Computed values

| formula | symmetry | case | expt. | theory | remark | theoretical minimum direct band gap [eV] |
|---|---|---|---|---|---|---|
| GeSiO4 | Cmmm | - | - | WC | - | 2.631 |
| In2Sb2S3Te3 | Cm | - | - | PBE | doubtful: the gap is so narrow that the bands may be crossed or inverted | 0.143 |
| LaAlO3 | P3m1 | - | LaAlO3 (perovskite, R-3c): band gap = 5.6 eV | HSE03 | - | 3.708 |
| SiO2 | P6222 | -1.2% biaxial strain in the (10-10) plane | unstrained SiO2 (P42/mnm): optical gap = 8.75 eV (single crystal, 290 K, optical absorption threshold) | HSE06@PBE | - | 7.603 |
| ordered Hf0.75Ti0.25O2 | Immm | - | - | revPBE | - | 2.635 |
| AlB3N4 | P-4m2 | -3% biaxial strain in the (110) plane | - | PBE0@PBE | - | 5.240 |
| Ge2SiN4 | I-42d | -2.4% biaxial strain in the (001) plane | - | HSE06@PBE | - | 4.344 |
| Ga2AlAs3 | Imm2 | +4.5% biaxial strain in the (001) plane | - | GLLB-SC | - | 0.809 |
| MgZn3O4 | Cm | - | Mg0.25Zn0.75O (alloy, wurtzite, P63mc): band gap = 3.8 eV (film, 300 K, optical absorption) | HSEsol | - | 2.945 |
| LuAlO3 | P63/mmc | -1.5% biaxial strain in the (10-10) plane | - | r2SCAN | - | 4.632 |
| TiO2 | P42/nmc | on the lattice of HfO2 | unstrained TiO2 (anatase, I41/amd): smallest direct gap = 3.5 eV | r2SCANh | - | 3.314 |
| ordered W0.25Mo0.75S2 | Pmm2 | +1.5% biaxial strain in the (010) plane | - | rev-vdW-DF2 | - | 1.318 |
| SnGeO4 | F-43m | - | - | PBEsol | - | 2.041 |
| ordered AlP0.25As0.75 | R3m | +3% biaxial strain in the (0001) plane | - | GW (G0W0 from PBE) | doubtful: the k-mesh, or the interpolation on it, may be too coarse | 2.201 |
| Cd5HgSTe5 | Cm | - | - | PBE | - | 0.397 |
| In2GaAlO6 | Cm | - | - | HSE06@PBE | - | 3.507 |